Calculated properties

When the ordered BaCd₀.₅Zn₀.₅OS(112̄0) surface [P3m1, #156] (8.2 Å slab) is calculated with HISS, the theoretical E_gap is 3.9 eV.
We ran HSEsol on VCr₇ [Cmmm, #65] and found that its theoretical E_gap is 0.0 eV.
We ran HISS on Tl4Cr2F2I3Cl3 [C2] and found that its theoretical E_gap is 2.3 eV.
We ran LDA on the ordered In₀.₈Ga₀.₂P₀.₈Sb₀.₂(010) surface [Imm2, #44] (8.4 Å slab) and found that its theoretical E_gap is 0.5 eV.
We ran HISS on the Nb₅Ru₆Pt(001) surface [Immm, #71] (12.7 Å slab) and found that its theoretical E_gap is 0.0 eV.
We ran HSE12s on the W₂P₃(100) surface [C2/m, #12] (10.4 Å slab) and found that its theoretical E_gap is 0.0 eV.
When Hf₃AlN [Cmcm, #63] is calculated with HISS, the theoretical E_gap is 0.0 eV.
When the (010) surface of YWO4 [Cmmm] (13.8 Å film) is calculated with HSE06, the theoretical E_gap is 0.0 eV.
We ran HSE03 on ZrNb₂Mo [P4/mmm, #123] and found that its theoretical E_gap is 0.0 eV.
We ran HSE06 on a (100) slab of MgYAl₄ (~9 Å slab cut parallel to {11-20} of the hexagonal parent structure, with Ag occupying the outermost Mg sites) and found that its theoretical E_gap is 0.0 eV.
We ran HSE06 on CuAg₃Nb₄O₁₂ [P1, #1] and found that its theoretical E_gap is 2.0 eV.
We ran HSE06 on the Gd₂OS₂(010) surface [P2₁/c, #14] (10.4 Å slab) and found that its theoretical E_gap is 3.0 eV.
When BaAg₄Sb₂ [P4₂/mnm, #136] is calculated with HSE06, the theoretical E_gap is 0.0 eV.
When a 2D sheet of SnAs [R3m, #160] (3-layer) is calculated with HSE06+D3(BJ), the theoretical E_gap is 0.6 eV.
We ran HSE06 on a (001) slab of MgAs₂ (about 8 Å thick, with phosphorus in place of the outermost arsenic) and found that its theoretical E_gap is 1.6 eV.
We ran PBEsol on a (100) slab of CdCoOS (approximately 11 Å thick, indexed in the unit cell of the ordered structure) and found that its theoretical E_gap is 0.0 eV.
When the (001) surface of Ba2P [Fd-3m] (13.1 Å film) is calculated with r²SCAN, the theoretical E_gap is 0.0 eV.
We ran HSE06+D3(BJ) on CdSbI [P21/m] and found that its theoretical E_gap is 0.7 eV.
We ran PBEsol on the MnFe₂Al₃(101) surface [P4/mmm, #123] (8.1 Å slab) and found that its theoretical E_gap is 0.0 eV.
When the ordered Si₀.₅Ge₀.₂₅Sn₀.₂₅(100) surface [P2/m, #10] (H-capped slab of thickness 20.0 Å) is calculated with HSE06, the theoretical E_gap is 0.6 eV.
In the lab, Nb3Ge (Pm-3n) shows a band gap of 0 eV (A15, a metal, no gap). When A15 Nb₃Ge [Pm3̄n, #223] is calculated with HSEsol, the theoretical E_gap is 0.0 eV.
We ran HSE06 on the ZrPdAg(112̄0) surface [P6₃/mmc, #194] (9.4 Å slab) and found that its theoretical E_gap is 0.0 eV.
When La₄Au₆CuAgAl₈ [I4̄2m, #121] is calculated with HSE06, the theoretical E_gap is 0.0 eV.
When the NiGaO₃(001) surface [R3̄, #148] (8.8 Å slab) is calculated with r²SCAN, the theoretical E_gap is 0.6 eV.
When a (100) slab of NiAl₂ (film thickness ca. 8 Å, Miller indices {100} in the underlying tetragonal lattice, Si substitution at the outermost Al positions) is calculated with HSE06, the theoretical E_gap is 0.0 eV.
When the CaO₂(001) surface [Immm, #71] (6.8 Å slab) is calculated with LDA, the theoretical E_gap is 1.5 eV.
We ran HSE06 on the TaIr₄Al₅(101) surface [P4/mmm, #123] (8.7 Å slab) and found that its theoretical E_gap is 0.0 eV.
We ran r²SCAN on the (100) surface of YGeS [I4/mmm] (3.7 Å film) and found that its theoretical E_gap is 0.0 eV.
We ran r²SCAN on BaIn2Ga [Amm2] and found that its theoretical E_gap is 0.0 eV.
We ran HISS on Cu₄SnPb₇ [P4̄3m, #215] and found that its theoretical E_gap is 0.0 eV.
When the PbSnSSe(010) surface [Cm, #8] (4.2 Å slab) is calculated with HISS, the theoretical E_gap is 2.0 eV.
Experimentally, bulk Y2O3 (bixbyite, Ia-3) has a band gap of 5.5 eV. When the A-type Y₂O₃(101̄1) surface (11.1 Å slab) is calculated with r²SCAN, the theoretical E_gap is 0.6 eV.